Simulation summary

compound, space group, case, theory, remark, result, experimental value
alpha-CsCl, No. 221, at 1.5 GPa, PET-OMAD-S (machine-learned potential), -, B_0 26 GPa, "CsCl (CsCl type, Pm-3m) at ambient pressure: bulk modulus 18.2 GPa"
half-Heusler HfNiSn, F-43m, at 4 GPa, PW91, -, average volume per atom 18.5 A^3/atom, HfNiSn (F-43m) at ambient pressure: volume 18.76 Å³/atom (diffraction)
InTe, No. 225, biaxially strained by -1% in the (111) plane, PW91, -, electronic density of states near the Fermi level (within about 0.2 eV) 0.450 states/eV per atom; mean magnitude of the group velocity on the Fermi surface 10.20 10⁵ m/s, -
ordered Nb0.5Ta0.5W, No. 123, -, DFT (PBE), without LO-TO splitting, top zone-centre optical mode 232 cm⁻¹, -
full-Heusler ScAu2Al, -, -, DFT-LDA, -, formation energy -0.77 eV per atom, -
nitratine (NaNO3), -, at 5 GPa, r2SCAN meta-GGA, -, cell parameter a 4.965 Å; c lattice constant 15.15 Å; mass density 2.619 g/cm³; average nearest-neighbour interatomic distance 1.458 Å; shortest Na–neighbor distance in the first coordination shell 2.271 Å; maximum first-shell bond length around sodium 2.271 Å, "NaNO3 (R-3c) at ambient pressure: a = 5.07, c = 16.822 Å; NaNO3 (soda-niter, R-3c) at ambient pressure: density 2.261 g/cm³"
sphalerite-type CdTe, -, biaxially strained by -1% in the (110) plane, GW (G0W0 from PBEsol), -, theoretical minimum direct energy gap 1.313 eV, unstrained CdTe (F-43m): band gap 1.45 eV (298 K)
hexagonal diamond Si, -, biaxially strained by +3% in the (0001) plane, PW91, -, average volume per atom 21.9 A^3/atom, unstrained Si (Fd-3m): volume 20.02 Å³/atom (diffraction)
rocksalt ScN, -, -, PET-MAD-S 1.6 (machine-learned potential), -, average volume per atom 11.2 A^3/atom, volume 11.46 Å³/atom (diffraction)
TaHfC2, No. 166, -, PET-OMAD-S (machine-learned potential), without LO-TO splitting, top zone-centre optical mode 698 cm⁻¹, -
AlBN2, No. 156, -, DFT (PBEsol), -, minimum optical phonon frequency ω_min at the Γ point (imaginary modes negative) 301.5 cm⁻¹; mean clamped-ion dielectric constant 4.940; long-wavelength refractive index n_∞ averaged over polarisation directions 2.223; refractive index difference n_e − n_o 0.005, -
tetragonal PbTiO3, P4mm, +2.4% biaxial strain in the (001) plane, PW91+SOC, doubtful: it relaxed to a cell whose proportions differ from the given one's by over 8%, average volume per atom 13.8 A^3/atom, "unstrained PbTiO3 (P4mm): volume 12.62 Å³/atom (298 K, diffraction)"
KSnAs, No. 186, -, DFT (PBEsol), -, polycrystalline shear modulus in the Voigt-Reuss-Hill approximation 16.81 GPa; E_Hill 41.86 GPa; elastic stiffness constant C11 56.16 GPa; elastic stiffness constant C12 17.91 GPa; elastic stiffness constant C13 15.69 GPa, -
alpha-LiMgP, -, -, optB88-vdW, -, average volume per atom 18.2 A^3/atom, -
Ta2RuCu, No. 139, -, DFT (PBEsol), without LO-TO splitting, top zone-centre optical mode 223 cm⁻¹, -
B3 BeS, -, +3% [111] uniaxial strain, DFT (PBE), -, average volume per atom 14.9 A^3/atom, -